Computed values

LDA gives alpha-MnS (at 12 GPa) (remark: not the ground state) a volume of 13 Å³/atom. Experiment gives MnS (Fm-3m) at ambient pressure a volume of 17.82 Å³/atom (diffraction).
PBEsol predicts that PbZrO$_3$ (space group Amm2) (-1.5% biaxial strain in the (100) plane) has a volume of 14 Å³/atom. As measured, unstrained PbZrO3 (Amm2) has a volume of 14.36 Å³/atom (diffraction).
PBEsol gives ordered Ta$_{1.6}$Nb$_{0.4}$Ge (space group C2/m) a volume of 18 Å³/atom.
LDA predicts that ordered W$_{0.5}$Mo$_{0.5}$S$_2$ (space group P$\bar{6}$m2) has a volume of 17 Å³/atom.